DFT results

Experimentally, InAs (F-43m) has a linear thermal expansion coefficient of 5.3 10⁻⁶/K (298 K) and a Grüneisen parameter of 0.54 (298 K).
Task: estimate the r2SCAN+rVV10 result for zinc-blende InAs (F-43m).
Answer: mean linear thermal expansion at 300 K 4.9 ppm/K, mean linear thermal expansion from 300 to 1000 K 5.3 ppm/K, fully quasi harmonic thermal expansion at 300 K 5.0 ppm/K, mean Gruneisen parameter at 300 K 0.63, thermal pressure at 300 K 0.88 MPa/K and zero point swelling 0.29 % of volume

Task: estimate the r2SCAN meta-GGA result for Al7GaO12 (R-3).
Answer: mean linear thermal expansion at 300 K 5.7 ppm/K, mean linear thermal expansion from 300 to 1000 K 7.7 ppm/K, fully quasi harmonic thermal expansion at 300 K 5.8 ppm/K, mean Gruneisen parameter at 300 K 1.36, thermal pressure at 300 K 4.2 MPa/K and zero point swelling 0.92 % of volume

Task: estimate the r2SCAN meta-GGA result for LaFe2P2 (I4/mmm).
Answer: mean linear thermal expansion at 300 K 11.1 ppm/K, mean linear thermal expansion from 300 to 1000 K 11.8 ppm/K, fully quasi harmonic thermal expansion at 300 K 11.6 ppm/K, electrons part of thermal expansion -0.1 ppm/K, mean Gruneisen parameter at 300 K 1.36 and thermal pressure at 300 K 3.0 MPa/K

Experimentally, LuVO4 (I41/amd) has a linear thermal expansion coefficient of 6.34 10⁻⁶/K (zircon, 298 to 1273 K, average over axes, high-temperature XRD).
Task: estimate the r2SCAN meta-GGA result for zircon-type LuVO4 (I41/amd).
Answer: mean linear thermal expansion at 300 K 3.8 ppm/K, mean linear thermal expansion from 300 to 1000 K 4.8 ppm/K, fully quasi harmonic thermal expansion at 300 K 3.9 ppm/K, mean Gruneisen parameter at 300 K 0.70, thermal pressure at 300 K 1.7 MPa/K and zero point swelling 0.50 % of volume

Experiment gives YLaO3 (Pnma) a linear thermal expansion coefficient of 11.1 10⁻⁶/K (doped with 10 mol% Sr, dry air, dilatometry).
Task: estimate the r2SCAN meta-GGA result for YLaO3 (P2_1/m).
Answer: mean linear thermal expansion at 300 K 8.6 ppm/K, mean linear thermal expansion from 300 to 1000 K 9.6 ppm/K, fully quasi harmonic thermal expansion at 300 K 9.1 ppm/K, mean Gruneisen parameter at 300 K 1.13, thermal pressure at 300 K 2.1 MPa/K and zero point swelling 0.57 % of volume

Q: What does r2SCAN meta-GGA give for Ga7AlAs8 (F-43m)?
A: The mean linear thermal expansion at 300 K is 6.3 ppm/K, the mean linear thermal expansion from 300 to 1000 K is 6.8 ppm/K, the fully quasi harmonic thermal expansion at 300 K is 6.4 ppm/K, the mean Gruneisen parameter at 300 K is 0.81, the thermal pressure at 300 K is 1.4 MPa/K and the zero point swelling is 0.38 % of volume.

In experiments on Fe2MnO4 (Fd-3m), the linear thermal expansion coefficient is 12.5 10⁻⁶/K (spinel, listed for 800 °C).
Q: What does r2SCAN+U give for spinel Fe2MnO4 (Fd-3m)?
A: The mean linear thermal expansion at 300 K is 6.4 ppm/K, the mean linear thermal expansion from 300 to 1000 K is 7.8 ppm/K, the fully quasi harmonic thermal expansion at 300 K is 6.5 ppm/K, the mean Gruneisen parameter at 300 K is 1.10, the thermal pressure at 300 K is 3.2 MPa/K and the zero point swelling is 0.71 % of volume.

Measurements on Ga (Cmce) find a linear thermal expansion coefficient of 18.1 10⁻⁶/K (orthorhombic, 298 K) and a Grüneisen parameter of 1.5 (orthorhombic, 293 K, approximate).
Q: What does r2SCAN meta-GGA give for Ga (Cmce)?
A: The mean linear thermal expansion at 300 K is 18.4 ppm/K, the fully quasi harmonic thermal expansion at 300 K is 21.0 ppm/K, the electrons part of thermal expansion is 0.1 ppm/K, the mean Gruneisen parameter at 300 K is 1.64, the thermal pressure at 300 K is 3.4 MPa/K and the zero point swelling is 0.56 % of volume.

As measured, Pd3Sn (Pm-3m) has a linear thermal expansion coefficient of 12.8 10⁻⁶/K (293 K).
Task: estimate the r2SCAN meta-GGA result for L12 Pd3Sn (Pm-3m).
Answer: mean linear thermal expansion at 300 K 14.4 ppm/K, mean linear thermal expansion from 300 to 1000 K 14.7 ppm/K, fully quasi harmonic thermal expansion at 300 K 16.3 ppm/K, mean Gruneisen parameter at 300 K 2.81, thermal pressure at 300 K 7.1 MPa/K and zero point swelling 0.39 % of volume

Q: What does r2SCAN meta-GGA give for Ga2Ca5N4 (Cmce)?
A: The mean linear thermal expansion at 300 K is 10.8 ppm/K, the mean linear thermal expansion from 300 to 1000 K is 12.1 ppm/K, the fully quasi harmonic thermal expansion at 300 K is 11.2 ppm/K, the mean Gruneisen parameter at 300 K is 1.16, the thermal pressure at 300 K is 2.4 MPa/K and the zero point swelling is 0.74 % of volume.

Q: What does r2SCAN meta-GGA give for Mg3BN3 (P4/mmm)?
A: The mean linear thermal expansion at 300 K is 11.5 ppm/K, the mean linear thermal expansion from 300 to 1000 K is 13.4 ppm/K, the fully quasi harmonic thermal expansion at 300 K is 12.2 ppm/K, the mean Gruneisen parameter at 300 K is 1.52, the thermal pressure at 300 K is 4.1 MPa/K and the zero point swelling is 1.08 % of volume.

In experiments on Rh3LaB2 (P6/mmm), the volume is 13.63 Å³/atom (diffraction).
Task: estimate the r2SCAN meta-GGA result for Rh3LaB2 (P6/mmm).
Answer: mean linear thermal expansion at 300 K 10.7 ppm/K, fully quasi harmonic thermal expansion at 300 K 11.6 ppm/K, mean Gruneisen parameter at 300 K 2.43, thermal pressure at 300 K 6.5 MPa/K, zero point swelling 0.59 % of volume and volume at 300 K 13.80 Å³/atom

Task: estimate the r2SCAN+rVV10 result for rock-salt YSb (Fm-3m).
Answer: mean linear thermal expansion at 300 K 9.7 ppm/K, mean linear thermal expansion from 300 to 1000 K 9.9 ppm/K, fully quasi harmonic thermal expansion at 300 K 10.1 ppm/K, mean Gruneisen parameter at 300 K 1.39, thermal pressure at 300 K 1.9 MPa/K and zero point swelling 0.31 % of volume

Task: estimate the r2SCAN meta-GGA result for YIr3B2 (P6/mmm).
Answer: mean linear thermal expansion at 300 K 8.8 ppm/K, fully quasi harmonic thermal expansion at 300 K 9.4 ppm/K, electrons part of thermal expansion 0.1 ppm/K, mean Gruneisen parameter at 300 K 2.49, thermal pressure at 300 K 6.7 MPa/K and zero point swelling 0.49 % of volume

Task: estimate the r2SCAN meta-GGA result for SmAg2In (Fm-3m).
Answer: mean linear thermal expansion at 300 K 17.6 ppm/K, mean linear thermal expansion from 300 to 1000 K 17.9 ppm/K, fully quasi harmonic thermal expansion at 300 K 20.0 ppm/K, electrons part of thermal expansion 0.1 ppm/K, mean Gruneisen parameter at 300 K 2.25 and thermal pressure at 300 K 4.3 MPa/K

Task: estimate the r2SCAN+U result for BaCr2O4 (Pmmn).
Answer: mean linear thermal expansion at 300 K 6.6 ppm/K, mean linear thermal expansion from 300 to 1000 K 7.9 ppm/K, fully quasi harmonic thermal expansion at 300 K 6.7 ppm/K, mean Gruneisen parameter at 300 K 1.06, thermal pressure at 300 K 2.5 MPa/K and zero point swelling 0.67 % of volume

Task: estimate the r2SCAN meta-GGA result for anti-Ruddlesden-Popper Ca4P2O.
Answer: mean linear thermal expansion at 300 K 15.4 ppm/K, fully quasi harmonic thermal expansion at 300 K 17.2 ppm/K, mean Gruneisen parameter at 300 K 1.76, thermal pressure at 300 K 3.0 MPa/K, zero point swelling 0.67 % of volume and volume at 300 K 21.98 Å³/atom

Task: estimate the r2SCAN meta-GGA result for Ti7NbN8 (Fm-3m).
Answer: mean linear thermal expansion at 300 K 7.6 ppm/K, mean linear thermal expansion from 300 to 1000 K 9.2 ppm/K, fully quasi harmonic thermal expansion at 300 K 7.9 ppm/K, electrons part of thermal expansion 0.1 ppm/K, mean Gruneisen parameter at 300 K 2.04 and thermal pressure at 300 K 6.6 MPa/K

Q: What does r2SCAN meta-GGA give for wolframite TaInO4?
A: The mean linear thermal expansion at 300 K is 4.1 ppm/K, the mean linear thermal expansion from 300 to 1000 K is 5.3 ppm/K, the fully quasi harmonic thermal expansion at 300 K is 4.1 ppm/K, the mean Gruneisen parameter at 300 K is 0.88, the thermal pressure at 300 K is 2.3 MPa/K and the zero point swelling is 0.55 % of volume.

Q: What does r2SCAN+U give for VCa5O6 (C2/m)?
A: The mean linear thermal expansion at 300 K is 11.1 ppm/K, the mean linear thermal expansion from 300 to 1000 K is 12.5 ppm/K, the fully quasi harmonic thermal expansion at 300 K is 11.6 ppm/K, the mean Gruneisen parameter at 300 K is 1.53, the thermal pressure at 300 K is 4.0 MPa/K and the zero point swelling is 0.84 % of volume.

Q: What does r2SCAN meta-GGA give for SrSc2S4 (Pnma)?
A: The mean linear thermal expansion at 300 K is 11.3 ppm/K, the mean linear thermal expansion from 300 to 1000 K is 12.0 ppm/K, the fully quasi harmonic thermal expansion at 300 K is 11.8 ppm/K, the mean Gruneisen parameter at 300 K is 1.43, the thermal pressure at 300 K is 2.5 MPa/K and the zero point swelling is 0.55 % of volume.

Task: estimate the r2SCAN meta-GGA result for Ru7Mo (P-6m2).
Answer: mean linear thermal expansion at 300 K 6.2 ppm/K, mean linear thermal expansion from 300 to 1000 K 6.7 ppm/K, fully quasi harmonic thermal expansion at 300 K 6.5 ppm/K, electrons part of thermal expansion 0.1 ppm/K, mean Gruneisen parameter at 300 K 2.12 and thermal pressure at 300 K 6.0 MPa/K

Q: What does r2SCAN meta-GGA give for Ba2PrSbO6 (R-3)?
A: The mean linear thermal expansion at 300 K is 8.3 ppm/K, the fully quasi harmonic thermal expansion at 300 K is 8.8 ppm/K, the mean Gruneisen parameter at 300 K is 1.50, the thermal pressure at 300 K is 3.2 MPa/K, the zero point swelling is 0.55 % of volume and the volume at 300 K is 16.18 Å³/atom.

Q: What does r2SCAN meta-GGA give for VTiN2 (P4/mmm)?
A: The mean linear thermal expansion at 300 K is 6.2 ppm/K, the mean linear thermal expansion from 300 to 1000 K is 7.7 ppm/K, the fully quasi harmonic thermal expansion at 300 K is 6.4 ppm/K, the mean Gruneisen parameter at 300 K is 1.52, the thermal pressure at 300 K is 5.1 MPa/K and the zero point swelling is 0.71 % of volume.